Experiment gives undoped Pb3O4 (red lead, P42/mbc) a band gap of 2.14 eV.
Task: estimate the r2SCAN result for Pd substituting for Pb (site 1 of 2) in Pb3O4 [Pbam] (1 in 12).
Answer: theoretical largest gap near EF 1.053 eV and theoretical gap between the highest occupied and lowest unoccupied levels 1.053 eV

Q: What does BLYP give for a neutral S vacancy (site 2 of 2) in Pb5S4Te [Immm] (30-atom cell)?
A: The theoretical largest gap near EF is 0.214 eV and the theoretical gap between the highest occupied and lowest unoccupied levels is 0.214 eV.

Task: estimate the HSE06 result for monoclinic AlWO4 [C2/m].
Answer: theoretical largest gap near EF 2.364 eV and theoretical gap between the highest occupied and lowest unoccupied levels 2.364 eV

Q: What does HSE06 give for tetragonal LaGe2NbO8 [I-4]?
A: The theoretical largest gap near EF is 4.133 eV and the theoretical gap between the highest occupied and lowest unoccupied levels is 4.133 eV.

Q: What does HSE06 give for MgMoN2 [P63/mmc]?
A: The theoretical largest gap near EF is 1.242 eV and the theoretical gap between the highest occupied and lowest unoccupied levels is 1.242 eV.

Task: estimate the r²SCAN+D3(BJ) result for Te substituting for I (site 2 of 2) in a sheet of Bi2SSeI2 (1 in 12).
Answer: theoretical largest gap near EF 1.604 eV and theoretical gap between the highest occupied and lowest unoccupied levels 0.323 eV

Task: estimate the HSE06 result for Cu substituting for Cd (next to 4 Se) in Mg2Cd2Se3Te [Cm] (1 in 8).
Answer: theoretical largest gap near EF 1.575 eV, net spin magnetization integrated over the cell 1 Bohr magnetons and largest on-site spin moment 0.256 Bohr magnetons

Q: What does r²SCAN+SOC give for the neutral Sc vacancy (V_Sc) (site 4 of 6) in monoclinic ordered Sc0.75In0.125Al0.125N [Cm] (supercell of 32 atoms)?
A: The theoretical largest gap near EF is 1.162 eV and the theoretical gap between the highest occupied and lowest unoccupied levels is 0.000 eV.

In experiments on CuGaO2 (R-3m), the band gap is 2.55 eV (powder, optical absorption).
Task: estimate the PBEsol+D3(BJ) result for delafossite CuGaO2 [R-3m].
Answer: theoretical largest gap near EF 0.911 eV and theoretical gap between the highest occupied and lowest unoccupied levels 0.911 eV

When In0.5Ga0.5As (alloy) is measured, the band gap is 0.8 eV (polycrystal, 100 K, direct, n = 5e16 to 2.5e18 cm-3, photoconductivity).
Task: estimate the PBE0-1/3 result for neutral antisite As on the Ga sublattice (As_Ga) in orthorhombic ordered In0.5Ga0.5As [Pmc2_1] (supercell of 32 atoms).
Answer: theoretical largest gap near EF 1.291 eV and theoretical gap between the highest occupied and lowest unoccupied levels 1.291 eV

Q: What does r2SCAN give for Br substituting for S (Br_S) (site 1 of 2) in monoclinic Pb7S3Se4 [C2/m] (1/9 substitution)?
A: The theoretical largest gap near EF is 0.686 eV and the theoretical gap between the highest occupied and lowest unoccupied levels is 0.000 eV.

In the lab, undoped KNb3O8 (Cmcm) shows an optical gap of 3.06 eV (solid-state synthesis, photocatalyst powder).
Task: estimate the PBEsol result for S substituting for O (site 4 of 5) in KNb3O8 [Cmcm] (3.12% S) (remark: doubtful: the cell isn't fully relaxed).
Answer: theoretical largest gap near EF 1.794 eV and theoretical gap between the highest occupied and lowest unoccupied levels 1.794 eV

Experiment gives undoped Sb2Te3 (rhombohedral tetradymite-type, R-3m) a band gap of 0.26 eV (4.2 K, tunnelling spectroscopy).
Task: estimate the HSE06 result for Sc substituting for Sb (Sc_Sb) in rhombohedral antimony telluride (1/14 substitution).
Answer: theoretical largest gap near EF 0.904 eV and theoretical gap between the highest occupied and lowest unoccupied levels 0.904 eV

Task: estimate the r²SCAN+D3(BJ)-ATM result for cubic BaPo (barium polonide) [Fm-3m].
Answer: theoretical largest gap near EF 1.798 eV and theoretical gap between the highest occupied and lowest unoccupied levels 1.798 eV

Task: estimate the HSEsol result for InAl5P2Sb4 [Cm].
Answer: theoretical largest gap near EF 1.070 eV and theoretical gap between the highest occupied and lowest unoccupied levels 1.070 eV

Q: What does r²SCAN50 give for O substituting for F (O_F) in cubic TlNaCs2F6 [Fm-3m] (4.17% O substitution) (remark: doubtful)?
A: The theoretical largest gap near EF is 8.238 eV.

In the lab, undoped YTaO4 (C2/c) shows a band gap of 5.0 eV (transmittance).
Task: estimate the HSE06 result for As substituting for O (3-fold site) in M-YTaO4 [C2/c] (1 in 16).
Answer: theoretical largest gap near EF 1.496 eV, theoretical gap between the highest occupied and lowest unoccupied levels 1.496 eV and net spin magnetization integrated over the cell 1 Bohr magnetons

Task: estimate the B3PW91 result for monoclinic Sr2CN2ClBr [Cm].
Answer: theoretical largest gap near EF 5.751 eV and theoretical gap between the highest occupied and lowest unoccupied levels 5.751 eV

Q: What does HSE12s give for neutral antisite Ti on the Hf sublattice (Ti_Hf) (site 2 of 2) in orthorhombic VTiHf2O8 [Pmmm] (supercell of 36 atoms) (remark: doubtful)?
A: The theoretical largest gap near EF is 3.045 eV.

Q: What does PBEsol give for Al substituting for Cd (Al_Cd) in monoclinic ordered Cd0.25Hg0.25Zn0.5S [Pm] (1/4 substitution)?
A: The theoretical largest gap near EF is 0.842 eV and the theoretical gap between the highest occupied and lowest unoccupied levels is 0.000 eV.

Q: What does HSE06 give for Pb substituting for Co (Pb_Co) in hexagonal CoAuS2 [P6_3/mmc] (1/8 substitution)?
A: The theoretical largest gap near EF is 0.413 eV and the theoretical gap between the highest occupied and lowest unoccupied levels is 0.000 eV.

Task: estimate the r²SCAN+rVV10 result for hexagonal AlNiLa3S7 [P6_3] (remark: not the ground state).
Answer: theoretical largest gap near EF 1.313 eV and theoretical gap between the highest occupied and lowest unoccupied levels 1.313 eV

In the lab, undoped C (diamond, Fd-3m) shows a band gap of 5.4 eV (0 K).
Q: What does HSE06 give for a substitutional Ga dopant (Ga_C) in diamond (carbon) (1/54 substitution)?
A: The theoretical largest gap near EF is 3.987 eV and the theoretical gap between the highest occupied and lowest unoccupied levels is 0.000 eV.

Q: What does HSE06 give for monoclinic GaIn6As6Sb [Cm]?
A: The theoretical largest gap near EF is 0.217 eV and the theoretical gap between the highest occupied and lowest unoccupied levels is 0.217 eV.